First-principles data

[SevenNet-l3i5 (machine-learned potential)] LiCrSe2 (R-3m, No. 166): C44 = 17.98 GPa, ν_VRH = 0.288, polycrystalline P-wave velocity = 3.977 km/s, polycrystalline transverse sound velocity = 2.170 km/s, elastic Debye temperature θD = 271.2 K
[PET-OMat-S (machine-learned potential)] K2Mg2AsSb (P4mm): C44 = 12.20 GPa, ν_VRH = 0.227, polycrystalline P-wave velocity = 3.863 km/s, polycrystalline transverse sound velocity = 2.295 km/s, elastic Debye temperature θD = 243.3 K
[PET-OMAD-S (machine-learned potential)] Zr4Sn2CN (P-3m1): C44 = 83.66 GPa, ν_VRH = 0.268, polycrystalline P-wave velocity = 5.444 km/s, polycrystalline transverse sound velocity = 3.063 km/s, elastic Debye temperature θD = 393.2 K
[HSE06] Li3Hg2In3S8 (P-4, No. 81): C44 = 27.63 GPa, ν_VRH = 0.320, polycrystalline P-wave velocity = 3.889 km/s, polycrystalline transverse sound velocity = 2.003 km/s, elastic Debye temperature θD = 232.8 K
[MACE-MPA-0 (machine-learned potential)] WTiC2 (P31m, No. 157): C44 = 65.75 GPa, ν_VRH = 0.408, polycrystalline P-wave velocity = 6.045 km/s, polycrystalline transverse sound velocity = 2.384 km/s, elastic Debye temperature θD = 357.4 K
[r2SCAN] Sc2O3 (R-3c, No. 167): C44 = 93.12 GPa, ν_VRH = 0.296, polycrystalline P-wave velocity = 8.885 km/s, polycrystalline transverse sound velocity = 4.783 km/s, elastic Debye temperature θD = 698.6 K [experiment: Sc2O3 (Ia-3): Poisson's ratio 0.288 (polycrystal, 99.8% dense, ultrasonic pulse-echo), longitudinal speed of sound 8.8 km/s (at room temperature, by ultrasonic pulse-echo, on a polycrystal), transverse speed of sound 4.801 km/s (polycrystal, 99.8% dense, ultrasonic pulse-echo)]
[r2SCAN] YScVAsO8 (I-4m2, No. 119): C44 = 57.14 GPa, alloy formation enthalpy from the I-4m2 parent compounds Y2VAsO8 and Sc2VAsO8 = 28.25 meV atom⁻¹, ν_VRH = 0.320, polycrystalline P-wave velocity = 7.300 km/s, polycrystalline transverse sound velocity = 3.754 km/s, elastic Debye temperature θD = 539.0 K
[MACE-MPA-0 (machine-learned potential)] InAu2Sb (P-6m2, No. 187): C44 = 18.04 GPa, ν_VRH = 0.413, polycrystalline P-wave velocity = 2.928 km/s, polycrystalline transverse sound velocity = 1.128 km/s, elastic Debye temperature θD = 132.2 K